Simulation summary

At the GGA-PBEsol level, Hf2WTi2C5 (R3m) shows a lattice constant a of 3.132 Å and a lattice constant c of 38.37 Å.

According to r²SCAN, a 2D slab of SnPtSSe3 has a lattice constant a of 3.729 Å, a lattice constant b of 6.437 Å, a mean distance to the nearest neighbour of 2.499 Å, a height between the outermost atoms of 3.051 Å, a mean distance from Pt to its 6 nearest neighbours of 2.490 Å and a mean distance from Sn to its 6 nearest neighbours of 2.671 Å.

According to GGA-PBEsol, mixed-valence perovskite CsAuCl3 has a lattice constant a of 7.322 Å and a lattice constant c of 10.83 Å. As measured, it has a = 7.51, c = 10.89 Å (K7_6).

At the GGA-PBE level, Zn substituting for Al (next to 8 Al and 4 Ta) in TaNbAl6 (P4/mmm) (8.33% Zn) shows a lattice constant a of 3.851 Å, a lattice constant c of 8.626 Å, a mean distance from the doped site to its 12 nearest neighbours of 2.823 Å and a change in volume per atom of -0.043 %.

According to r²SCAN, Hg on the Al site (site 3 of 3) in D023 zirconium trialuminide (16.7% Hg) has a lattice constant a of 4.101 Å, a lattice constant c of 17.22 Å, a mean distance from the doped site to its 12 nearest neighbours of 2.962 Å and a change in volume per atom of 5.228 %.

At the GGA-PBE level, tetragonal barium titanate shows a lattice constant a of 3.991 Å and a lattice constant c of 4.181 Å. As measured, it has a = 3.994, c = 4.038 Å (tetragonal perovskite, 298 K).

At the GGA-PBEsol level, Zr on the Sc site (site 2 of 2) in ordered Sc0.75In0.25N (I4/mmm) (1 in 12) shows a lattice constant a of 4.524 Å, a lattice constant c of 9.068 Å, a mean distance from the doped site to its 6 nearest neighbours of 2.224 Å and a change in volume per atom of 0.334 %.

According to GGA-PBEsol, substitutional P in silicon (R-3m) (under -2% of biaxial strain in the (111) plane, 3.12% P) has a lattice constant a of 3.766 Å, a lattice constant c of 9.498 Å, a mean distance from the doped site to its 4 nearest neighbours of 2.313 Å and a change in volume per atom of -0.075 %.

According to PBE+D3(BJ), Hg2SiO4 (Fddd) has a lattice constant a of 6.593 Å, a lattice constant b of 11.07 Å, a lattice constant c of 11.24 Å, a density of 7.989 g/cm³, a mean distance to the nearest neighbour of 1.764 Å and a mean spacing of the layers of 2.767 Å.

According to GGA-PBEsol, Sb substituting for Si in FeB-type TiSi (Pnma) (6.25% Sb) has a lattice constant a of 6.489 Å, a lattice constant b of 3.657 Å, a lattice constant c of 4.994 Å, a mean distance from the doped site to its 9 nearest neighbours of 2.682 Å and a change in volume per atom of 2.185 %.

At the GGA-PBEsol level, ordered Ge0.375Si0.625 (Amm2) shows a lattice constant a of 3.909 Å, a lattice constant b of 7.816 Å, a lattice constant c of 11.05 Å, a density of 3.525 g/cm³, a mean distance to the nearest neighbour of 2.380 Å and a mean distance from Ge to its 4 nearest neighbours of 2.401 Å.

At the GGA-PBE level, B19 MoIr shows a lattice constant a of 4.460 Å, a lattice constant b of 2.772 Å, a lattice constant c of 4.844 Å, a density of 15.98 g/cm³, a mean distance to the nearest neighbour of 2.729 Å and a shortest distance between two atoms of 2.729 Å. Experiment gives MoIr (Pmma) a = 4.429, b = 2.752, c = 4.804 Å (diffraction, on the paper's own axes).

According to GGA-PBE, In on the Ge site in germanium nitride (I-43d) (1 in 12) has a lattice constant a of 6.951 Å, a mean distance from the doped site to its 4 nearest neighbours of 2.100 Å and a change in volume per atom of 3.416 %.

According to GGA-PBEsol, ordered Sn0.2Si0.8 (R3m) has a lattice constant a of 3.996 Å and a lattice constant c of 49.09 Å.

According to r²SCAN, Sb on the Ge site in ordered Ge0.75Si0.25O2 (R-3) (1 in 6) has a lattice constant a of 6.634 Å, a lattice constant c of 8.349 Å and a change in volume per atom of 5.316 %.

At the r²SCAN level, TiVC2 (R-3m) shows a lattice constant a of 2.992 Å and a lattice constant c of 14.70 Å.

At the GGA-PBE level, Mn on the Zn site in ordered Mg0.5Zn0.5O (R3m) (1 in 7) shows a lattice constant a of 3.275 Å, a lattice constant c of 15.95 Å, a mean distance from the doped site to its 4 nearest neighbours of 2.049 Å and a change in volume per atom of 0.556 %.

At the r²SCAN level, Cu3SbSe4 (I-42m) shows a lattice constant a of 5.664 Å, a lattice constant c of 11.29 Å, a density of 5.761 g/cm³, a mean distance to the nearest neighbour of 2.426 Å and a shortest distance between two atoms of 2.398 Å. Measurements on it find a = 5.654, c = 11.256 Å (298 K) and a density of 6 g/cm³ (298 K, pycnometric).

According to r²SCAN, Cs substituting for Ac in Ac (Fm-3m) (12.5% Cs) has a lattice constant a of 5.760 Å, a mean distance from the doped site to its 12 nearest neighbours of 4.073 Å and a change in volume per atom of 3.515 %.

At the r²SCAN level, Sn on the Zr site (site 1 of 4) in Zr8N5 (P-4m2) (6.25% Sn) shows a lattice constant a of 4.572 Å, a lattice constant c of 9.411 Å, a mean distance from the doped site to its 4 nearest neighbours of 2.467 Å and a change in volume per atom of 1.042 %.

At the GGA-PBE level, AlN (F-43m) shows a lattice constant a of 4.411 Å, a density of 3.171 g/cm³, a mean distance to the nearest neighbour of 1.910 Å and a shortest distance between two atoms of 1.910 Å. Experimentally, it has a = 4.38 Å (zincblende, metastable polytype). Experimentally, AlN (P63mc) has a density of 3.25 g/cm³ (ceramic).

According to GGA-PBEsol, In2Ga2NAs3 (Pm) has a lattice constant a of 6.529 Å, a lattice constant b of 3.867 Å, a lattice constant c of 6.895 Å and a β of the conventional cell of 91.09 °.

According to GGA-PBEsol, In on the Mo site in MoOSe (P213) (25% In) has a lattice constant a of 5.703 Å, a mean distance from the doped site to its 3 nearest neighbours of 2.429 Å and a change in volume per atom of 7.691 %.

According to GGA-PBE, alpha-rhodium(III) oxide has a lattice constant a of 5.176 Å, a lattice constant c of 14.02 Å, a density of 7.774 g/cm³, a mean distance to the nearest neighbour of 2.050 Å and a shortest distance between two atoms of 2.050 Å. Measurements on it find a = 5.11, c = 13.83 Å (D5_1 type (corundum)) and a density of 8.2 g/cm³ (hexagonal, 298 K).

According to r2SCAN+D3(BJ), rhombohedral antimony telluride has a lattice constant a of 4.280 Å and a lattice constant c of 30.92 Å. Experimentally, it has a = 4.264 Å (rhombohedral layered (R-3m), hexagonal cell).

At the r²SCAN level, TlAlPSb (P3m1) shows a lattice constant a of 4.232 Å, a lattice constant c of 7.203 Å, a density of 5.709 g/cm³, a mean distance to the nearest neighbour of 2.579 Å and a mean distance from Sb to its 4 nearest neighbours of 2.748 Å.

At the r²SCAN level, In on the Mg site in Mg2Ag (I4/mmm) (1 in 18) (remark: doubtful: the k-mesh, or the interpolation on it, may be too coarse) shows a lattice constant a of 3.380 Å, a lattice constant c of 10.12 Å, a mean distance from the doped site to its 14 nearest neighbours of 3.165 Å and a change in volume per atom of 0.201 %.

According to GGA-PBEsol, ordered Si0.25Ge0.75 (P-4m2) has a lattice constant a of 3.963 Å and a lattice constant c of 5.604 Å.

At the GGA-PBE level, Mn on the Ti site in TiTaO4 (I41md) (1 in 6) shows a lattice constant a of 6.731 Å, a lattice constant c of 6.107 Å, a mean distance from the doped site to its 6 nearest neighbours of 2.134 Å and a change in volume per atom of 0.436 %.

At the r²SCAN level, S on the N site (next to 3 V and 3 Zr) in ZrV2CN2 (P3m1) (12.5% S) shows a lattice constant a of 3.096 Å, a lattice constant c of 7.588 Å, a mean distance from the doped site to its 6 nearest neighbours of 2.441 Å and a change in volume per atom of 5.698 %.

At the r²SCAN level, F on the O site (site 2 of 3) in BaSrHf2O6 (Imm2) (16.7% F) shows a lattice constant a of 5.889 Å, a lattice constant b of 8.408 Å, a lattice constant c of 5.846 Å, a mean distance from the doped site to its 2 nearest neighbours of 2.236 Å and a change in volume per atom of 2.285 %.

At the GGA-PBE level, PdTe2 (P-3m1) shows a lattice constant a of 4.103 Å, a lattice constant c of 5.214 Å, a density of 7.901 g/cm³, a mean distance to the nearest neighbour of 2.738 Å and a shortest distance between two atoms of 2.738 Å. Experiment gives it a = 4.037, c = 5.126 Å (Cd(OH)2 type, 293 K, X-ray powder diffraction) and a density of 8.3 g/cm³ (Cd(OH)2 (C6) type, single crystal, X-ray density).